Calculated properties

When As<sub>2</sub>Nb<sub>3</sub>P<sub>2</sub>Ta (space group Pmm2) is calculated with DFT-r2SCAN, the enthalpy of formation is -0.91 eV/atom.
When TiRe intermetallic (space group Cmmm) is calculated with PET-OMAD-S (machine-learned potential), the enthalpy of formation is -0.33 eV/atom.
When the (100) facet of ThPd<sub>2</sub>Si<sub>2</sub> (thorium palladium silicide) (space group I4/mmm) (4.2-Å-thick slab) is calculated with PET-OMat-S (machine-learned potential), the surface formation energy is 1.49 J/m2.
We ran DFT-r2SCAN on Ge substituting for Sb (next to 3 Al and 1 In) in InAlSb2 (space group R3m) (1 in 14) and found that its a is 4.462 Å, its unit cell dimension c is 22.04 Å, its ⟨d⟩ from the doped site to its 4 NNs is 2.537 Å and its ΔV/V (per-atom volumes) is -1.770 %.
When CNTaTi (space group P4/mmm) is calculated with DFT-PBE, the D(E) averaged from about 0.4 eV below to about 0.4 eV above E<sub>F</sub> is 0.363 states/eV per atom.
We ran AM05 on a neutral Pd-site vacancy (site 2 of 2) in Pd<sub>3</sub>Cu intermetallic (space group I4/mmm) (32 atoms/cell) (remark: doubtful) and found that its D(E) averaged from about 0.4 eV below to about 0.4 eV above E<sub>F</sub> is 1.015 states/eV per atom.
We ran DFT-PBEsol on the (010) facet of As<sub>2</sub>Ga<sub>3</sub>P (space group Imm2) (11.8-Å-thick slab) and found that its electron affinity χ is 4.11 eV.
When an ultrathin sheet of BrCl<sub>3</sub>MgZn is calculated with DFT-PBEsol, the mean nearest-neighbour distance is 2.491 Å, the height difference Δz between the highest and lowest atoms is 3.088 Å, the a is 7.218 Å, the unit-cell parameter b is 12.56 Å, the average nearest-neighbor distance around Br (CN = 3) is 2.598 Å and the average nearest-neighbor distance around Cl (CN = 3) is 2.485 Å.
When the (010) facet of Ga<sub>3</sub>PSb<sub>2</sub> (space group Imm2) (12.7-Å-thick slab) is calculated with DFT-PBE, the E<sub>vac</sub> − E<sub>VBM</sub> is 4.51 eV.
When L12 Ag<sub>3</sub>Mg (space group Pm-3m) is calculated with PET-OMat-S (machine-learned potential), the cell volume per atom is 18.0 Å^3/atom. Experimentally, it has a volume of 17.34 Å³/atom (diffraction).
When neutral N on the C site in CN<sub>2</sub>Zr<sub>3</sub> (space group P-3m1) (24-atom cell, μ<sub>i</sub> = μ<sub>i</sub>(pure element)) is calculated with DFT-PBEsol, the defect formation enthalpy ΔH<sub>f</sub> is -2.01 eV.
When the (11-20) facet of AgF<sub>2</sub>H (space group R-3m) (3.7-Å-thick slab) is calculated with PET-MAD-S 1.6 (machine-learned potential), the surface formation energy is 0.24 J/m2.
When the (010) facet of GeMoSi<sub>3</sub>W (space group Amm2) (6.8-Å-thick slab) is calculated with SevenNet-l3i5 (machine-learned potential), the surface formation energy is 1.52 J/m2.
We ran DFT-PBEsol on the (100) facet of Cu<sub>2</sub>TlSe<sub>2</sub> (copper thallium selenide) (space group I4/mmm) (7.6-Å-thick slab) and found that its D(E) averaged from about 0.2 eV below to about 0.2 eV above E<sub>F</sub> is 0.541 states/eV per atom.
We ran PET-OMat-S (machine-learned potential) on CoGeNiSi (space group Pmc2<sub>1</sub>) and found that its polycrystalline shear modulus in the Voigt-Reuss-Hill approximation is 69.49 GPa, its Young's modulus E in the Hill approximation is 182.3 GPa, its Poisson's ratio ν<sub>H</sub> in the Hill approximation is 0.311, its longitudinal sound velocity v<sub>l</sub> (polycrystalline) is 5.962 km/s, its S-wave velocity of the polycrystalline material is 3.119 km/s and its Θ<sub>D</sub> (elastic) is 445.4 K.
We ran r2SCAN+rVV10 on a S-for-Se substitution (site 2 of 4) in Hf<sub>3</sub>ZrSe<sub>8</sub> (hafnium zirconium selenide) (space group P2/m) (1 out of 16) (remark: doubtful: it includes the strain energy of another functional's geometry) and found that its substitution energy E<sub>sub</sub> is -0.48 eV.